DFT results

Task: estimate the GGA-PBEsol result for PtCu₃ [Cmmm].
Answer: volume 12.4 A^3/atom

Task: estimate the GGA-PBEsol result for YPdCu₂ [Fm-3m].
Answer: volume 16.0 A^3/atom

Task: estimate the PET-OMat-S+D3(BJ) (machine-learned potential) result for Ga5P2As3 [Imm2].
Answer: volume 21.8 A^3/atom

Q: What does rMS-RPBEl give for TaSi [P213]?
A: The volume is 15.7 A^3/atom.

Q: What does r2SCAN meta-GGA give for Sc3GaN4 [C2/m]?
A: The volume is 11.0 A^3/atom.

Q: What does GGA-PBEsol give for LaRu2SiAs [I4mm] (+1% biaxial strain in the (001) plane)?
A: The volume is 17.9 A^3/atom.

Q: What does PET-OMat-S (machine-learned potential) give for NiSn [P6₃/mmc]?
A: The volume is 17.4 A^3/atom.
Experimentally, NiSn (P63/mmc) has a volume of 18.18 Å³/atom (diffraction).

Task: estimate the GGA-PBEsol result for Ba₃PtO₄ [I4/mmm] ((001) plane strained biaxially by +1%).
Answer: volume 17.9 A^3/atom

Q: What does GGA-PBEsol give for Pd2Si [Fm-3m]?
A: The volume is 15.1 A^3/atom.
When Pd2Si (P-62m) is measured, the volume is 13.94 Å³/atom (diffraction).

Q: What does rVV10 give for VS₂ (vanadium disulfide) [R-3m] (remark: not the ground state; doubtful)?
A: The volume is 17.9 A^3/atom.

Q: What does MACE-MPA-0 (machine-learned potential) give for Cd3HgS2Te2 [P3m1]?
A: The volume is 31.6 A^3/atom.

Q: What does DFT-LDA give for BaMgPF [P4/nmm]?
A: The volume is 20.9 A^3/atom.

Task: estimate the GGA-PBEsol result for GaAlN₂ [P4/nmm] (pressurized to 8 GPa).
Answer: volume 8.6 A^3/atom

Task: estimate the AM05 result for Co2FePb [Fm-3m].
Answer: volume 13.5 A^3/atom

Q: What does GGA-PBEsol give for SrPd₅ [P6/mmm]?
A: The volume is 18.1 A^3/atom.
In experiments on it, the volume is 18.66 Å³/atom (diffraction).

Task: estimate the DFT-LDA result for 3R-LaCuO₂.
Answer: volume 17.2 A^3/atom
When it is measured, the volume is 18.10 Å³/atom (diffraction).

Q: What does GGA-PBEsol give for InVO4 [Cmcm] (-0.75% biaxial strain in the (100) plane)?
A: The volume is 13.4 A^3/atom.
When unstrained InVO4 (Cmcm) is measured, the volume is 13.53 Å³/atom (diffraction).

Q: What does HISS+SOC give for PbCdSe₂ [R3m]?
A: The volume is 33.2 A^3/atom.

Q: What does HSE06 hybrid DFT give for Cu2SnS3 [Imm2] (+1% biaxial strain in the (001) plane)?
A: The volume is 20.5 A^3/atom.
In the lab, unstrained Cu2SnS3 (Cc) shows a volume of 20.11 Å³/atom (diffraction).

Q: What does GGA-PBEsol give for In₃Al₂P₂As₃ [R3m] ((0001) plane strained biaxially by -0.5%)?
A: The volume is 24.7 A^3/atom.

Task: estimate the DFT-LDA result for La₂MgZnN [P4/mmm].
Answer: volume 21.3 A^3/atom

Task: estimate the GGA-PBEsol result for L21 ZrPd₂Al ((001) plane strained biaxially by +2%).
Answer: volume 16.4 A^3/atom

Q: What does rev-vdW-DF2 give for HfSnS2Se2 [P-3m1] (-1% biaxial strain in the (0001) plane)?
A: The volume is 23.5 A^3/atom.

Q: What does GGA-PBEsol give for Ga3PAs2 [P63mc]?
A: The volume is 21.8 A^3/atom.